r2SCAN+rVV10 predicts that Cu₆Mn₁₃Ga₅Te₂₄ (C222) has a maximum local magnetic moment of 4.32 μ_B, a spontaneous magnetization of 0.03 T, a magnitude of the spin polarisation P at the Fermi energy of 97 % and an energy of the lowest non-ferromagnetic order relative to the ferromagnetic state of -83 meV per magnetic atom.

HSE06 predicts that Sr2Si5N8 (Cc) (temperature: 300) has a lattice part of the thermal conductivity parallel to c at room temperature (Boltzmann transport theory, HSE06 hybrid DFT) of 10.69 W/m·K.

r2SCAN predicts that ScAlO₃ (P6₃cm) has a volume per atom of 10.2 Å³/atom. Experimentally, ScAlO3 (Pnma) has a volume of 9.30 Å³/atom (293 K, diffraction).

r2SCAN, of the electrons alone, at long wavelengths predicts that BiInS3 (Pnma) has a birefringence of 0.253 and a refractive index of 2.906.

HSE06 predicts that Mg4W3Mo3O16 (P3m1) has a theoretical direct gap Eg^dir of 2.47 eV.

r2SCAN+rVV10 gives RbTlIn₂TeSe₃ (C2) a density of 6.07 g/cc, a decomposition energy ΔEd (compound minus competing phases) of 17 meV/atom and an E_coh of 3.21 eV atom⁻¹.

HSE06 with spin-orbit coupling predicts that Hg3Mo8Se16 (R3m) has an Eg(HSE06) − Eg(HSE06+SOC) of 0.04 eV.

r2SCAN+rVV10 gives Cs₂RbBaBi₄O₁₂ (P4/mmm) a bulk modulus of 115 GPa.

r2SCAN gives KCoIr₂Te₈ (P1̄) a bulk modulus of 32 GPa.

r2SCAN+rVV10 gives the (310) surface of TbCrO4 (I41/amd) a surface energy of 0.90 J/m2.

r2SCAN+rVV10 predicts that the (010) surface of KMg2BiSe (Cmcm) has an ionization potential of 2.99 eV.

r2SCAN gives 2H-SnS₂ (P3̄m1) (carriers: electrons, per-atom: 0.05) a r2SCAN superconducting Tc for n-type doping of 0.05 electrons/atom of 8.8 K, a r2SCAN-based critical temperature for superconductivity in anisotropic theory under n-type doping of 0.05 electrons per atom of 8.8 K, an e-ph coupling parameter for 0.05 excess electrons per atom using the r²SCAN functional of 0.76 and an ω_log (r2SCAN, electron doping of 0.05 e/atom) of 18.2 meV.

r2SCAN+rVV10 gives GaAlTe₅ (I4̄) a net magnetization of 0.00 μB per atom.

perturbation theory (r2SCAN) gives Zn₂BiSb₃ (P4₁) (temperature: 600, bands: hse06, carriers: electrons, doping: 19) a high-frequency dielectric constant ε∞ used in the AMSET calculation of 14.2.

HSE06+D3 gives (SF₃)(BF₄) (Pnma) a volume per atom of 13.7 Å³/atom. Experimentally, it has a volume of 13.77 Å³/atom (diffraction).

r2SCAN+rVV10 predicts that Be3Al9C3N7 (R3m) has an enthalpy of formation of -1.13 eV atom⁻¹.

r2SCAN+rVV10 predicts that the (210) surface plane of Al₄SbAs₃ (Pmn2₁) has a surface energy of 0.80 J/m2.

HSE06+D3 predicts that KO2 (C2/c) has an ω_max(Γ) in HSE06 without LO-TO splitting of 1288 cm⁻¹, an absolute Raman efficiency of the dominant line above 50 cm⁻¹ at the HSE06 level of 140.4 10⁻⁹ per cm and steradian, a fraction of the total integrated Raman intensity in the strongest peak (HSE06) of 30 % and a total Raman dS/dΩ (HSE06, non-LO modes with ω > 50 cm⁻¹) of 474.8 10⁻⁹ per cm and steradian. When KO2 (I4/mmm) is measured, the highest zone-centre phonon is 1145 cm⁻¹ (powder, 295 K, Raman).

r2SCAN predicts that PdBi (P63/mmc) has a volume per atom of 22.6 Å³/atom. As measured, PdBi (P63/mmc) has a volume of 22.04 Å³/atom (diffraction).

first-order quasi-harmonic phonons in HSE06 (with r2SCAN's k-mesh correction) gives TiNb₃O₆ (R3̄) a mean atomic volume at room temperature from the HSE06 hybrid functional with lattice vibrations included of 13.03 Å³/atom and a fraction of the positive contribution to thermal expansion canceled by modes with negative Grüneisen parameters at room temperature (HSE06) of 1 %.

r2SCAN gives NaCaLa₆Al₁₂Th₈Si₁₂O₂₀ (R3̄m) a volume per atom of 18.1 Å³/atom.

r2SCAN, for the best-conducting or the mean polarisation gives La4TiNb4O15 (R-3c) (wavelength: 633, thickness: 10) (remark: above a zero of ε1 at 1.97 eV that is too damped to count) a lowest plasmon energy for the electric field along the most conductive direction or averaged over directions of 13.53 eV.

r2SCAN gives IrGaGe (C2/m) an enthalpy of formation of -0.37 eV atom⁻¹.

HSE06+D3 predicts that CsAuI₂ (P6₃/mmc) has a theoretical electronic band gap of 2.41 eV.